First-principles data

OsIn3 in P42/mnm / HSE06 / atomic volume 22.6 Å^3/atom
Rb2ZnO2 in I4/mmm / PBEsol+D3(BJ) / atomic volume 20.9 Å^3/atom [observed: Rb2ZnO2 (P21/c): volume = 21.15 Å³/atom (diffraction)]
silicon(IV) selenide in P6$_{3}$22 / r2SCAN / atomic volume 34.0 Å^3/atom [observed: SiSe2 (Ibam): volume = 28.25 Å³/atom (diffraction)]
PoCl in C2/m, (001) plane strained biaxially by +1.5% / LDA (remark: doubtful: it relaxed to a cell whose proportions differ from the given one's by over 8%) / atomic volume 28.4 Å^3/atom
IrRhPt$_{10}$ in I4/mmm, under 1.5 GPa pressure / PBEsol / atomic volume 14.7 Å^3/atom
WTaRu$_{6}$ in P$\bar{6}$m2 / PBEsol / atomic volume 14.1 Å^3/atom
HfZr$_{3}$CN$_{3}$ in Pm$\bar{3}$m / PET-OMAD-S (machine-learned potential) / atomic volume 11.9 Å^3/atom
Zr$_{3}$Sn in P6$_{3}$/mmc / PBEsol / atomic volume 21.5 Å^3/atom [observed: Zr3Sn (Pm-3n): volume = 22.31 Å³/atom (diffraction)]
magnesium boronitride in P6$_{3}$/mmc, (0001) plane strained biaxially by +1.5% / r²SCAN+rVV10 / atomic volume 12.5 Å^3/atom [observed: unstrained Mg3BN3 (P63/mmc): volume = 12.46 Å³/atom (diffraction)]
Au$_{3}$AsS$_{4}$ in Pmn2$_{1}$ / r2SCAN / atomic volume 25.6 Å^3/atom
Hf$_{2}$TiS$_{4}$Se$_{2}$ in Cm / SevenNet-0+D3(BJ) (machine-learned potential) / atomic volume 21.1 Å^3/atom
Hf$_{3}$SnH in Pm$\bar{3}$m / optB88-vdW / atomic volume 17.6 Å^3/atom
C15 NbCr$_{2}$ in Fd$\bar{3}$m / PBEsol / atomic volume 13.5 Å^3/atom [observed: volume = 14.13 Å³/atom (diffraction)]
Pd$_{2}$AgSn in Fm$\bar{3}$m / r2SCAN / atomic volume 16.8 Å^3/atom
Na$_{3}$SbTe$_{3}$ in R3m / LDA / atomic volume 30.3 Å^3/atom
Ra$_{2}$Be$_{4}$AsP$_{3}$ in Amm2 / PBEsol / atomic volume 18.6 Å^3/atom
ZnInAsSe in R3m, (0001) plane strained biaxially by +0.5% / PBEsol+D3 / atomic volume 25.5 Å^3/atom
scheelite-type scandium orthovanadate in I4$_{1}$/a, (001) plane strained biaxially by +0.75% / r2SCAN / atomic volume 10.5 Å^3/atom [observed: unstrained ScVO4 (I41/amd): volume = 11.79 Å³/atom (296 K, diffraction)]
Pd$_{5}$SnSe$_{2}$ in I4/mmm / r²SCAN+D3(BJ) / atomic volume 17.8 Å^3/atom
CsHS in P21/m, +0.5% biaxial strain in the (010) plane / PBEsol / atomic volume 29.6 Å^3/atom
HfZrV$_{2}$Si$_{2}$ in I4mm / PET-MAD-S 1.6 (machine-learned potential) / atomic volume 16.1 Å^3/atom
Ba$_{2}$SbBr in R$\bar{3}$m / r2SCAN / atomic volume 42.8 Å^3/atom
CsNaPtH$_{2}$ in R3m / HSE06 / atomic volume 28.3 Å^3/atom
SrMg$_{2}$PtPb in Fmm2 / r²SCAN+SOC / atomic volume 25.1 Å^3/atom